In6P3As2Sb in P-4m2 (-2.4% uniaxial strain along [110]) was studied in PW91, where its theoretical band gap equals 0.0 eV.
ordered Hf<sub>0.75</sub>Zr<sub>0.25</sub>O<sub>2</sub> in Pmm2, orthorhombic (under biaxial strain of -0.8% in the (001) plane) was studied in PET-OMat-S (machine-learned potential), where its energy relative to the unstrained cell equals 2.544 meV/atom and its mean in-plane stress, positive in tension equals -4.561 GPa.
HfMn<sub>2</sub>Ru<sub>9</sub> in R3m, rhombohedral was studied in PBE, where its largest spin moment on one atom equals 2.320 μB.
Within PW91, a sheet of ScCl3 is found to have an ionization potential of 8.0 eV.
A two-dimensional crystal of indium monoselenide was studied in HSE06@PBE, where its theoretical smallest direct gap equals 2.469 eV.
Within r2SCAN, ordered GaAs<sub>0.75</sub>Sb<sub>0.25</sub> in R3m, rhombohedral is found to have a lattice constant a of 4.092 Å, a lattice constant c of 40.13 Å, a density of 5.352 g/cm³, a mean distance to the nearest neighbour of 2.474 Å, a shortest distance from As to its first shell of neighbours of 2.447 Å and a longest distance from As to its first shell of neighbours of 2.491 Å.
LaBi2TiO6 in P3m1 was studied in MACE-MPA-0 (machine-learned potential), where its volume equals 15 Å³ per atom.
Cd5MgS3Se3 in P3m1 was studied in PBEsol, where its elastic constant C13 equals 39.16 GPa, its elastic constant C33 equals 87.63 GPa, its elastic constant C44 equals 14.06 GPa, its Poisson's ratio (Hill average) equals 0.365, its longitudinal speed of sound in a polycrystal equals 3.975 km/s and its transverse speed of sound in a polycrystal equals 1.831 km/s.
Within MACE-MPA-0 (machine-learned potential), Fe<sub>3</sub>NiB<sub>2</sub> in Fmm2, orthorhombic is found to have a bulk modulus of 224 GPa.
Within PET-OMat-S (machine-learned potential), Nb<sub>7</sub>MoN<sub>8</sub> in Pmm2, orthorhombic (under biaxial strain of -1.6% in the (010) plane) is found to have a volume of 11 Å³ per atom.
ordered Hg<sub>0.25</sub>Cd<sub>0.75</sub>S in P3m1, trigonal (with the lattice vectors of HgZn<sub>3</sub>S<sub>4</sub>) was studied in PBE+D3(BJ), where its mean electron effective mass equals 0.11 electron masses.
A sheet of ZrS2 was studied in r2SCAN, where its lowest optical phonon at the zone centre (negative if imaginary) equals 157.0 cm⁻¹.
Within vdW-DF2, Si2GeO6 in C222 (remark: doubtful) is found to have a hole mass (harmonic mean over directions) of 3.040 m_e.
Within PBE, Ru<sub>2</sub>NbVN<sub>4</sub> in Cm, monoclinic (under biaxial strain of +2.4% in the (001) plane) is found to have a density of states within about 0.2 eV of the Fermi level of 0.567 states/eV per atom, an energy relative to the unstrained cell of 15.03 meV/atom and a mean in-plane stress, positive in tension of 9.721 GPa.
Within PBEsol, L12 Fe<sub>3</sub>Pt is found to have a net magnetic moment of 2.0 μB per atom. As measured, Fe3Pt (Pm-3m) has a saturation moment per atom of 2.24 μB (Cu3Au type, 0 K, ordered state).
TaPbSe2 in P-6m2 (at 3 GPa) was studied in PBEsol, where its volume equals 23 Å³ per atom. Experiment gives TaPbSe2 (P-6m2) at ambient pressure a volume of 23.96 Å³/atom (diffraction).
ordered Ge<sub>0.25</sub>Si<sub>0.75</sub>O<sub>2</sub> in P3, trigonal was studied in HSE06, where its theoretical band gap equals 6.4 eV.
Within PBEsol+SOC, BaIn<sub>2</sub>Al<sub>2</sub> in Imm2, orthorhombic is found to have a density of states within about 0.2 eV of the Fermi level of 0.270 states/eV per atom.
Within PBE+D3(BJ), ordered W<sub>0.25</sub>Mo<sub>0.75</sub>Te<sub>2</sub> in Pm, monoclinic ([010] axis strained uniaxially by -0.5%) is found to have a longest distance from Mo to its first shell of neighbours of 2.877 Å and a mean transverse strain of 0.160 %.
Within GFN1-xTB (tight binding), NbSSe in P-6m2, hexagonal (P-6m2 ordering, 30% unlike pairs) is found to have a density of states within about 0.4 eV of the Fermi level of 1.072 states/eV per atom.
RbAu<sub>3</sub>S<sub>2</sub> in C2/m, monoclinic ([010] axis strained uniaxially by -1.5%) was studied in r2SCAN, where its hole mass (harmonic mean over directions) equals 0.395 m_e, its energy relative to the unstrained cell equals 3.259 meV/atom and its uniaxial stress, positive in tension equals -2.459 GPa.
Within PBE, willemite-II silicon nitride in I-43d, cubic (at 20 GPa) (remark: without LO-TO splitting) is found to have a highest zone-center phonon frequency of 989 cm⁻¹. Experiment gives Si3N4 (P63/m) at ambient pressure a highest zone-centre phonon of 1047 cm⁻¹ (Raman).
A two-dimensional crystal of lithium bromide was studied in PBE, where its theoretical smallest direct gap equals 5.519 eV.
Cs<sub>2</sub>LiVS<sub>4</sub> in Fddd, orthorhombic was studied in GLLB-SC, where its mean electron effective mass equals 1.81 electron masses.
Within PBE, BeAu4S6 in R-3m is found to have a volume of 24 Å³ per atom.
Pb2HfTiO6 in P4/mmm was studied in LAK (remark: doubtful), where its mean electron effective mass equals 0.85 electron masses.
In<sub>2</sub>Al<sub>2</sub>PAs<sub>3</sub> in R3m, rhombohedral (with the lattice vectors of In<sub>2</sub>Ga<sub>2</sub>PAs<sub>3</sub>) was studied in LDA, where its hole mass (harmonic mean over directions) equals 0.134 m_e.
MnZn<sub>2</sub>O<sub>3</sub> in Cm, monoclinic was studied in SevenNet-l3i5 (machine-learned potential), where its bulk modulus equals 107 GPa.
Within SevenNet-0 (machine-learned potential), Hg<sub>4</sub>S<sub>2</sub>SeTe in Pmmm, orthorhombic is found to have a formation energy of 0.0 eV per atom.
Within r2SCAN, HfTi2VO8 in P2 (remark: doubtful: the gap is so narrow that the bands may be inverted) is found to have a hole mass (harmonic mean over directions) of 1.514 m_e.
Within PBEsol, GeSi<sub>3</sub>C<sub>3</sub>Sn in P3m1, trigonal is found to have a formation energy of 0.3 eV per atom.
BaSrTi2O6 in Amm2 (-2.4% biaxial strain in the (001) plane) was studied in r2SCAN, where its lowest optical phonon at the zone centre (negative if imaginary) equals 106.4 cm⁻¹.